* orthorhombic Zn5S2SeTe2 (space group Imm2, no. 44): Stillinger-Weber (force field) bulk modulus 83 GPa
* VAlSb (space group P3112): PET-OMat-S (machine-learned potential) bulk modulus 127 GPa
* orthorhombic TaNbAsP (space group Imm2, no. 44): SevenNet-l3i5 (machine-learned potential) bulk modulus 189 GPa
* Cs2TiPCl (space group P-6m2): SevenNet-0 (machine-learned potential) bulk modulus 21 GPa
* Li3TlTe3 (space group Pm-3m): r2SCAN bulk modulus 29 GPa
* Bi3SbSe2STe3 (space group Cm): PET-MAD-S 1.6+D3(BJ) (machine-learned potential) bulk modulus 32 GPa
* TaWMo10 (space group I4/mmm): EAM (force field) bulk modulus 265 GPa
* monoclinic In6AlGaAs4Sb4 (space group Pm, no. 6): PET-OMAD-S (machine-learned potential) bulk modulus 48 GPa
* zinc-blende cadmium telluride: optB88-vdW bulk modulus 38 GPa [expt.: bulk modulus = 42.4 GPa]
* orthorhombic ZrWSi (space group Ima2, no. 46): MACE-MPA-0 (machine-learned potential) bulk modulus 190 GPa
* tetragonal Ca2ZnCdO4 (space group P-42m, no. 111): MACE-MPA-0 (machine-learned potential) bulk modulus 80 GPa
* cubic Ag3Pt (space group Pm-3m, no. 221): PET-OMAD-S (machine-learned potential) bulk modulus 145 GPa
* trigonal CaAlAs (space group P3m1, no. 156): PET-MAD-S 1.6 (machine-learned potential) bulk modulus 50 GPa
* Al6As2PSb3 (space group P31m): MACE-MPA-0 (machine-learned potential) bulk modulus 65 GPa
* orthorhombic Mg6SiSnGe (space group Imm2, no. 44): PBEsol bulk modulus 51 GPa
* cubic ordered Al0.75Ga0.25As (space group Pm-3m, no. 221): PET-OMAD-S (machine-learned potential) bulk modulus 83 GPa
* orthorhombic IrRhO4 (space group Cmmm, no. 65): MACE-MPA-0 (machine-learned potential) bulk modulus 219 GPa
* orthorhombic IrCu2Al3 (space group Cmmm, no. 65): PBEsol bulk modulus 168 GPa
* tetragonal Na2CdSnTe4 (space group I-42m, no. 121): PBEsol bulk modulus 24 GPa
* monoclinic In2Ga4N3As3 (space group Cm, no. 8): PET-MAD-S 1.6 (machine-learned potential) bulk modulus 65 GPa
* orthorhombic Ti2N2O (space group Cmc21, no. 36): PBE bulk modulus 101 GPa
* cubic barium stannate (space group Pm-3m, no. 221): LAK bulk modulus 157 GPa [expt.: bulk modulus = 146 GPa (cubic, ceramic)]
* tetragonal Ti2RuAl (space group P4/mmm, no. 123): MACE-MPA-0 (machine-learned potential) bulk modulus 126 GPa
* GaAlSbAs (space group I212121): PET-MAD-S 1.6 (machine-learned potential) bulk modulus 58 GPa
* Sc2GaAlS6 (space group Cm): PET-MAD-S 1.6 (machine-learned potential) bulk modulus 44 GPa
* SnPt3S8 (space group P-3m1): PET-OMat-S+D3(BJ) (machine-learned potential) bulk modulus 58 GPa
* Ta4N4SeS3 (space group I4mm): PET-OMat-S (machine-learned potential) bulk modulus 193 GPa
* In3Ga2Al3PN7 (space group Cm): PET-OMat-S (machine-learned potential) bulk modulus 131 GPa
* orthorhombic TiGe2SiO8 (space group Pmmn, no. 59): rigid-ion Morse (force field) bulk modulus 272 GPa
* tetragonal Ce4IrRuFe2Si4 (space group I-42m, no. 121): SevenNet-l3i5 (machine-learned potential) bulk modulus 80 GPa
* SnSiO4 (space group Cmmm): PBEsol bulk modulus 243 GPa
* cubic tantalum (Ta) (space group Im-3m, no. 229): PET-MAD-S 1.6 (machine-learned potential) bulk modulus 136 GPa [expt.: bulk modulus = 200 GPa (bcc)]